DFT results

formula & space group & functional & result & experimental value \\
\hline
orthorhombic YRhAl & Pnma & r2SCAN meta-GGA & electron phonon coupling lambda 0.54; three lowest branches share of lambda 30 %; superconducting temperature 1.3 K; superconducting temperature anisotropic 1.5 K; superconducting temperature by McMillan's formula 1.6 K; superconducting temperature by Allen and Dynes formula 1.6 K & - \\
Ca4In2N & I41/amd & r2SCAN meta-GGA & electron phonon coupling lambda 0.23; three lowest branches share of lambda 16 %; superconducting temperature 0.00 K; superconducting temperature anisotropic 0.00 K; Sommerfeld coefficient with phonon enhancement 6.3 mJ/(K² mol of formula units); states of both spins at Fermi level 0.31 per eV per atom & - \\
hexagonal Ti₅Si₃O & P6₃/mcm & r2SCAN meta-GGA & electron phonon coupling lambda 0.28; three lowest branches share of lambda 10 %; superconducting temperature 0.00 K; superconducting temperature anisotropic 0.00 K; Sommerfeld coefficient with phonon enhancement 12 mJ/(K² mol of formula units); states of both spins at Fermi level 0.45 per eV per atom & - \\
A15 V3Sb & Pm-3n & r2SCAN meta-GGA & electron phonon coupling lambda 0.47; three lowest branches share of lambda 15 %; superconducting temperature 1.3 K; superconducting temperature anisotropic 1.5 K; superconducting temperature by McMillan's formula 1.5 K; superconducting temperature by Allen and Dynes formula 1.5 K & superconducting temperature = 0.8 K \\
tetragonal YAgSb₂ & P4/nmm & PBEsol+SOC & electron phonon coupling lambda 0.32; three lowest branches share of lambda 16 %; superconducting temperature 0.00 K; superconducting temperature anisotropic 0.00 K; Sommerfeld coefficient with phonon enhancement 3.7 mJ/(K² mol of formula units); states of both spins at Fermi level 0.29 per eV per atom & - \\
tetragonal CaGe₃ & I4/mmm & r2SCAN meta-GGA & electron phonon coupling lambda 0.98; three lowest branches share of lambda 21 %; superconducting temperature 7.0 K; superconducting temperature anisotropic 7.1 K; superconducting temperature by McMillan's formula 7.2 K; superconducting temperature by Allen and Dynes formula 7.6 K & electron–phonon coupling constant = 0.72 (by McMillan's formula, McMillan formula), superconducting temperature = 6.8 K (on a sample synthesised at high pressure) \\
tetragonal CaFe₄Al₈ & I4/mmm & DFT (PBEsol) & electron phonon coupling lambda (carriers by spin, minority) 0.58; transport electron phonon coupling (carriers by spin, minority) 0.53 & - \\
BaCd2 & Imma & r2SCAN meta-GGA & electron phonon coupling lambda 0.51; three lowest branches share of lambda 48 %; superconducting temperature 0.39 K; superconducting temperature anisotropic 0.43 K; superconducting temperature by McMillan's formula 0.48 K; superconducting temperature by Allen and Dynes formula 0.49 K & - \\
orthorhombic Ti₅CN₄ & Immm & r2SCAN meta-GGA & electron phonon coupling lambda 0.65; three lowest branches share of lambda 26 %; superconducting temperature 7.8 K; superconducting temperature anisotropic 8.1 K; superconducting temperature by McMillan's formula 8.6 K; superconducting temperature by Allen and Dynes formula 8.9 K & - \\
hexagonal Lu₃NiGa₅ & P6̄2m & r2SCAN meta-GGA & electron phonon coupling lambda 0.22; three lowest branches share of lambda 16 %; superconducting temperature 0.00 K; superconducting temperature anisotropic 0.00 K; Sommerfeld coefficient with phonon enhancement 6.4 mJ/(K² mol of formula units); states of both spins at Fermi level 0.25 per eV per atom & - \\
cubic Co₃Ge₇ & Im3̄m & r2SCAN meta-GGA & electron phonon coupling lambda 0.11; three lowest branches share of lambda 8 %; superconducting temperature 0.00 K; superconducting temperature anisotropic 0.00 K; Sommerfeld coefficient with phonon enhancement 3.4 mJ/(K² mol of formula units); states of both spins at Fermi level 0.13 per eV per atom & - \\
tetragonal Y₂MgGe₂ & P4/mbm & r2SCAN meta-GGA & electron phonon coupling lambda 0.19; three lowest branches share of lambda 8 %; superconducting temperature 0.00 K; superconducting temperature anisotropic 0.00 K; Sommerfeld coefficient with phonon enhancement 3.3 mJ/(K² mol of formula units); states of both spins at Fermi level 0.24 per eV per atom & - \\